Computed values

Crystal, Symmetry, Case, measured, Functional, Remark, Result
tetragonal LiPbTiH₆, P4/nmm, -, -, AM05, doubtful: it includes the strain energy of another functional's geometry, energy relative to the F-43m order 31.79 meV/atom
orthorhombic Pd₄S₅F₃, Imm2, under 6 GPa pressure, -, DFT (PBE), -, theoretical band gap 0.00 eV
Ca2Mn3O8, C2/m, -, "ordered moment 2.5 μB (for Mn, 4 K, neutron powder diffraction)", DFT (PBEsol), -, largest spin moment on one atom 2.424 μB
hexagonal Sc₂AlP₃, P-6m2, under 7.5 GPa pressure, -, r2SCAN meta-GGA, -, volume 17.2 Å³/atom
tetragonal Zr₂Nb₃C₂N₃, I4mm, -, -, PET-MAD-S 1.6 (machine-learned potential), -, volume 11.6 Å³/atom
matlockite (PbFCl), P4/nmm, -, "optical gap 4.59 eV (single crystal, transmission edge)", HSE06@PBE, -, theoretical band gap 4.45 eV
tetragonal PbBi₂SnO₆, P4/mmm, -, -, PET-OMat-S (machine-learned potential), -, volume 16.7 Å³/atom
Mg2STe, P3m1, +1% biaxial strain in the (11-20) plane, -, DFT (PBEsol), without LO-TO splitting, highest zone-center phonon 339 cm-1
trigonal Nb₂C, P-3m1, under 3 GPa pressure, -, LAK, -, density of states within about 0.2 eV of the Fermi level 0.282 states/eV per atom; mean Fermi velocity 3.740 10⁵ m/s
Hf₂TiSnS₈, -, "two-dimensional (2D) nanosheet, +1.5% in-plane uniaxial strain perpendicular to the shortest lattice vector, other dimensions fixed", -, DFT (PBEsol), doubtful: the differences between the cells may be largely numerical noise or rounding, hole mass (harmonic mean over directions) 0.319 m_e
tetragonal Sr₂ZrTiO₆, P4/mmm, -, -, HSE03, -, theoretical band gap 3.10 eV
rhombohedral InAlP₂, R3m, "(0001) biaxial strain, ε = -2%", "In0.5Al0.5P (zincblende random alloy, F-43m): smallest direct gap 2.6 eV (film, low-temperature optical absorption)", r2SCAN meta-GGA, -, theoretical band gap 1.32 eV
trigonal K₂PtF₆, P-3m1, -, -, DFT (PBE), -, static dielectric constant 8.5
monoclinic As₂SiMoO₈, Pm, -, -, HSE06@PBE, -, theoretical smallest direct gap 3.238 eV
LaAlO3, I4/mcm, +2% uniaxial strain along [001], unstrained LaAlO3 (Pm-3m): volume 11.08 Å³/atom (diffraction), DFT (PBE), -, volume 11.3 Å³/atom
trigonal TiSTe, P3m1, -, -, rVV10, -, density of states within about 0.4 eV of the Fermi level 0.471 states/eV per atom
trigonal HfTe₂, P-3m1, -, -, DFT (PBE), doubtful: it includes the strain energy of another functional's geometry, formation energy -0.81 eV/atom
cubic CsPbBr₃, -, -, volume 40.45 Å³/atom (diffraction), SevenNet-l3i5 (machine-learned potential), -, volume 43.5 Å³/atom
trigonal LiAlS₂, P3m1, "(0001) biaxial strain, ε = -3%", -, HSE06 hybrid DFT, -, theoretical band gap 2.86 eV
orthorhombic GeSi₂O₆, C222, -, -, AM05, -, electron effective mass 0.54 m_e
ZrAl3-type Pd3Tl, I4/mmm, -, -, r2SCAN+SOC, doubtful, density of states within about 0.2 eV of the Fermi level 0.272 states/eV per atom
orthorhombic B₄NPAs₂, Pmm2, -, -, PBE+D3(BJ), -, formation energy 0.31 eV/atom
Al2AsN, Cm, -, -, DFT (PBEsol), -, theoretical band gap 0.00 eV
trigonal Pb₃SiC₂, P3m1, -, -, TPSS, -, density of states within about 0.2 eV of the Fermi level 0.282 states/eV per atom
rhombohedral WMoS₄, R3m, -, -, PET-OMat-S+D3(BJ) (machine-learned potential), -, volume 17.5 Å³/atom
orthorhombic TiHf₂NbO₈, Cmm2, applied [001]–[100] shear of +3%, -, vdW-DF2, -, largest spin moment on one atom 0.440 μB
In2AsPO8, C2, -, -, DFT (PBE), -, density 4.349 g/cm³; mean distance to the nearest neighbour 1.716 Å; lattice constant a 8.390 Å; lattice constant b 5.923 Å; lattice constant c 7.169 Å; β of the conventional cell 96.43 °
monoclinic SnWO₅, Pm, "+2.4% strain along the [100] axis, no transverse cell relaxation", -, DFT (PBEsol), -, "energy relative to the unstrained cell 5.032 meV/atom; uniaxial stress, positive in tension 5.015 GPa"
trigonal CdZnSSe, P3m1, "(0001) biaxial strain, ε = -2.25%", -, Stillinger-Weber (force field), without LO-TO splitting, highest zone-center phonon 439 cm-1
orthorhombic VWN₂, Pmm2, -, -, PET-OMat-S (machine-learned potential), -, lowest optical phonon at the zone centre (negative if imaginary) 203.6 cm⁻¹
orthorhombic HfGe₃O₈, Pmmm, -, -, HSE06 hybrid DFT, -, theoretical band gap 2.78 eV
orthorhombic Cu₂NiSn, Cmcm, "(001) biaxial strain, ε = -0.5%", -, DFT (PBE), -, "density of states within about 0.2 eV of the Fermi level 0.457 states/eV per atom; energy relative to the unstrained cell 0.510 meV/atom; mean in-plane stress, positive in tension -0.958 GPa"